DFT results

Calculations on KRbGa<sub>2</sub>F<sub>6</sub> (space group P1, no. 1) with r²SCAN yield a cell volume per atom of 18.1 Å³ per atom.
With PET-OMAD-S (machine-learned potential), we obtain for Sn<sub>4</sub>BN<sub>3</sub> (space group Pm-3m, no. 221) a lowest q = 0 optical phonon frequency ν<sub>opt</sub> (minus sign if imaginary) of 87.91 1/cm.
With LDA, we obtain for SrLaAg<sub>2</sub>P<sub>2</sub> (space group P-3m1, no. 164) a density of states within about 0.2 eV of the Fermi energy of 0.378 states/eV per atom.
With r²SCAN, we obtain for nine-layer rhombohedral BaRuO<sub>3</sub> (+1.6% uniaxial strain along [0001]) a cell volume per atom of 13.8 Å³ per atom. Measurements on unstrained BaRuO3 (R-3m) find a volume of 13.78 Å³/atom (diffraction).
Calculations on HgZn<sub>3</sub>Se<sub>4</sub> (space group R3m, no. 160) with PET-OMat-S (machine-learned potential) yield a directionally averaged lattice thermal conductivity κ<sub>L</sub> at room temperature of 2.064 W m⁻¹ K⁻¹, a lattice thermal conductivity perpendicular to the c axis at room temperature of 2.655 W m⁻¹ K⁻¹, a lattice thermal conductivity in the c direction at room temperature of 0.883 W m⁻¹ K⁻¹ and an isotropic average of the lattice thermal conductivity tensor at room temperature in the absence of isotopic disorder of 2.119 W m⁻¹ K⁻¹.
Calculations on Hf<sub>2</sub>NiGa<sub>3</sub> (space group R-3m, no. 166) with PET-OMat-S (machine-learned potential) yield a single-crystal elastic constant C44 of 79.81 GPa, a Hill-averaged Poisson ratio of 0.251, a polycrystalline longitudinal sound velocity of 4.664 km s⁻¹, a v<sub>t</sub> (polycrystal) of 2.690 km s⁻¹ and a Θ<sub>D</sub> (elastic) of 352.6 K.
With PBEsol, we obtain for In<sub>2</sub>AlP<sub>2</sub>As (space group P3m1, no. 156) (remark: without LO-TO splitting) a highest-frequency Γ mode without LO–TO splitting of 421 1/cm.
Calculations on Mg<sub>3</sub>CdTe<sub>4</sub> (space group P-43m, no. 215) (-0.5% uniaxial strain along [111]) with r²SCAN (remark: without LO-TO splitting) yield a highest-frequency Γ mode without LO–TO splitting of 271 1/cm.
Calculations on SnGeS<sub>4</sub> (space group I-4, no. 82) with sX-LDA (remark: doubtful: it relaxed to a cell whose proportions differ from the given one's by over 8%) yield a cell volume per atom of 24.5 Å³ per atom.
Calculations on Ni<sub>2</sub>SnO<sub>4</sub> (space group Fd-3m, no. 227) with PBEsol (remark: not the ground state) yield a G<sub>VRH</sub> of 47.59 GPa, a Hill-averaged Young's modulus of 131.5 GPa, a single-crystal elastic constant C11 of 226.4 GPa, a single-crystal elastic constant C12 of 164.6 GPa, a single-crystal elastic constant C44 of 63.52 GPa and a maximum zone-centre phonon frequency ω<sub>max</sub> of the modelled cell of 601.3 1/cm.
Calculations on C (space group Fd-3m) (+4.5% shear strain between [110] and [001]) with SCC-DFTB (tight binding) yield an E<sub>strain</sub> of 22.70 meV per atom and a shearing stress (τ) of 28.70 GPa.
Calculations on antiperovskite Mn4N (space group Pm-3m) (+1% uniaxial strain along [001]) with PBEsol (remark: doubtful) yield a lowest q = 0 optical phonon frequency ν<sub>opt</sub> (minus sign if imaginary) of 102.9 1/cm.
Calculations on Ge3Si2 (space group R-3m) with LDA yield a cell volume per atom of 20.8 Å³ per atom.
Calculations on Ba<sub>2</sub>InO<sub>3</sub>F (space group P4/nmm, no. 129) (+2% biaxial strain in the (001) plane) with r²SCAN yield a cell volume per atom of 17.7 Å³ per atom.
Calculations on NaBiHf2O6 (space group Imm2) (+2% uniaxial strain along [001], other dimensions held) with PBEsol yield a lowest q = 0 optical phonon frequency ν<sub>opt</sub> (minus sign if imaginary) of -26.57 1/cm.
With PET-MAD-S 1.6 (machine-learned potential), we obtain for InGa<sub>3</sub>P<sub>3</sub>Sb (space group P3m1, no. 156) a cell volume per atom of 23.7 Å³ per atom.
Calculations on K<sub>2</sub>HgSnSe<sub>4</sub> (space group I-42m, no. 121) (at 2 GPa) with r²SCAN yield a lowest q = 0 optical phonon frequency ν<sub>opt</sub> (minus sign if imaginary) of 36.79 1/cm, a direction-averaged optical dielectric constant of 6.148, an orientationally averaged refractive index in the long-wavelength limit of 2.480 and a birefringence (n<sub>e</sub> − n<sub>o</sub>) of 0.485.
With GFN1-xTB (tight binding), we obtain for WSi<sub>3</sub>C<sub>4</sub> (space group Amm2, no. 38) a cell volume per atom of 12.0 Å³ per atom.
Calculations on SrPbHf2O6 (space group Imm2) (+1% uniaxial strain along [001]) with MACE-MPA-0 (machine-learned potential) yield an E<sub>strain</sub> of 0.940 meV per atom and a uniaxial stress σ (positive in tension) of 2.127 GPa.
With LDA, we obtain for GaAl<sub>2</sub>Sb<sub>3</sub> (space group P3m1, no. 156) (at 6 GPa) a cell volume per atom of 25.8 Å³ per atom.
With EV93, we obtain for CsRbH<sub>2</sub>Se<sub>2</sub> (space group Pm, no. 6) a theoretical smallest valence-to-conduction band gap at the same k-point of 3.297 eV.
With PET-OMAD-S (machine-learned potential), we obtain for TiOsIrAl (space group F-43m, no. 216) (remark: without LO-TO splitting) a highest-frequency Γ mode without LO–TO splitting of 325 1/cm.
Calculations on BeZn<sub>4</sub>S<sub>5</sub> (space group I-4m2, no. 119) with SOGGA yield a formation energy per atom of -0.81 eV per atom.
With r²SCAN, we obtain for Li2ClBr (space group P-4m2) (at 1 GPa) (remark: without LO-TO splitting) a highest-frequency Γ mode without LO–TO splitting of 399 1/cm.